First-principles data

- BaRh2Ge2 [I4/mmm], (101) surface, 7.9 Å film: BEEF-vdW density of electronic states g(E) within roughly 0.2 eV on either side of the Fermi level 0.696 states/eV per atom
- Cu6LaSi2 [P4/mmm, No. 123]: HSE06 density of electronic states g(E) within roughly 0.4 eV on either side of the Fermi level 0.307 states/eV per atom, Hill-averaged shear modulus GH 56.90 GPa, Young's modulus (Voigt–Reuss–Hill average) 145.9 GPa, c11 200.6 GPa, c12 46.59 GPa, c13 82.80 GPa
- Nb7Ta [I4/mmm, No. 139], neutral Nb antisite on the Ta site, 32-site supercell, μ_Ta at the Ta-rich limit: r2SCAN defect formation energy -0.02 eV
- C2NbTa (11-20) surface [R3m, No. 160], film thickness 6.2 Å: N12 vacuum work function 3.58 eV
- SrMgZn [P4/nmm], (001) surface, 8.0 Å film: HSE06 calculated energy band gap 0.00 eV
- Ag4Au3 (010) surface [Immm, No. 71], film thickness 6.1 Å: HSE06 calculated energy band gap 0.00 eV
- Br3KSn [Cmcm, No. 63]: PBEsol unit-cell parameter a 4.297 angstrom, lattice constant b 14.04 angstrom, c lattice constant 10.92 angstrom, ρ 4.010 g cm⁻³, mean nearest-neighbour distance 3.012 angstrom, minimum interatomic distance 2.926 angstrom
- CoI2O6 (100) surface [P2_1, No. 4], film thickness 10.8 Å: r²SCAN+rVV10 ionization potential (IP) 5.59 eV
- Ni2Si2Ti [I4/mmm, No. 139], Al substituting for Si, Al doping level: 10%: r2SCAN density of electronic states g(E) within roughly 0.4 eV on either side of the Fermi level 0.674 states/eV per atom
- MnSe (11-20) surface [P6_3/mmc, No. 194], film thickness 9.4 Å: PBEsol (remark: not the ground state) surface energy γ 0.70 J/m^2
- BeCN2 (100) surface [I-4m2, No. 119], film thickness 14.8 Å: PBEsol ionization potential (IP) 6.11 eV
- 2H-Te2W, Ge substituting for Te, on 1 of 16 sublattice sites: PBEsol calculated largest gap near EF 0.471 eV, calculated HOMO-LUMO energy gap ΔEHL 0.471 eV [observed: Te2W (6-layer polytype, Pmn21): band gap = 0.03 eV (film, doped, 2 layers, 10 K, ARPES)]
- KLaO2 [P63/mmc], Sr substituting for K, 1 in 8: r2SCAN (remark: doubtful) net magnetic moment of the simulation cell (spin only) 0.000 Bohr magnetons, largest on-site spin moment 0.000 Bohr magnetons
- Mn13Fe3 [Amm2], Zn substituting for Fe (next to 2 Fe and 10 Mn), 1 in 6: r²SCAN+rVV10 density of electronic states g(E) within roughly 0.4 eV on either side of the Fermi level 0.672 states/eV per atom, spin polarisation in the vicinity of the Fermi level -52.24 %, net magnetic moment of the simulation cell (spin only) 111.8 Bohr magnetons, largest on-site spin moment 3.851 Bohr magnetons
- anti-ReO3 Cu3N, Sc substituting for Cu, on 1 of 24 sublattice sites: r²SCAN+D3(BJ) (remark: doubtful: the moment doesn't fit the electron count, so bands are partly filled on this k-mesh) net magnetic moment of the simulation cell (spin only) 0.601 Bohr magnetons, largest on-site spin moment 0.086 Bohr magnetons
- HgSeTeZn (100) surface [Pmn2_1, No. 31], film thickness 8.5 Å: PET-OMat-S (machine-learned potential) surface energy γ 0.12 J/m^2